Simulation summary

CHGNet 0.3.0 (machine-learned potential) gives rhombohedral BaSiO3 (space group R-3m) (under biaxial strain of -1.5% in the (0001) plane) an E_strain of 5.398 meV per atom and a mean biaxial stress (tension positive) of -4.878 GPa.
mBEEF gives ZrCrSb (space group Pnma) a maximum local spin moment of 3.330 μB.
PBEsol gives monoclinic Y2Cr2C3 (space group C2/m) (under biaxial strain of -1% in the (001) plane) a mean density of states in a window of roughly ±0.2 eV centred on EF of 0.631 states/eV per atom, an E_strain of 2.271 meV per atom and a mean biaxial stress (tension positive) of -2.897 GPa.
HSE06 predicts that La2NP (space group P4/nmm) (at 2 GPa) has a computed smallest valence-to-conduction band gap at the same k-point of 0.400 eV.
SOGGA predicts that orthorhombic ordered Mg0.5Zn0.5LaAl (space group Immm) has a mean density of states in a window of roughly ±0.2 eV centred on EF of 0.945 states/eV per atom.
HSE06 predicts that MgTiAg4 (space group Cmmm) (-0.75% uniaxial strain along [100]) has a volume of 17.2 Å^3/atom.
PBEsol predicts that rhombohedral Sn (space group R-3m) has a volume of 26.4 Å^3/atom. Experiment gives Sn (I41/amd) a volume of 27.05 Å³/atom (diffraction).
PET-OMat-S+D3(BJ) (machine-learned potential) gives hexagonal BeSe (space group P6_3/mmc) (P = 2 GPa) a volume of 14.0 Å^3/atom.
HISS gives trigonal Y2Se3 (space group P-3m1) a computed smallest valence-to-conduction band gap at the same k-point of 2.658 eV, a harmonic mean of the directional hole effective masses of 0.300 m_0 and a median of the energy distribution of optical transitions of 5.583 eV.
SCAN predicts that ZrTiSn2S8 (space group C2/m) (remark: doubtful: it includes the strain energy of another functional's geometry) has a ΔHf of -0.99 eV per atom.
HSE06 predicts that orthorhombic GaAlO3 (space group Cmcm) has a computed smallest valence-to-conduction band gap at the same k-point of 4.645 eV. In the lab, GaAlO3 (alloy, R-3c) shows a band gap of 6.45 eV (film, XPS energy-loss onset).
LDA gives BaCrS2 (space group P4/nmm) (spins up-up-down-down) (remark: doubtful: the gap is so narrow that the bands may be crossed or inverted) a computed energy gap of 0.02 eV.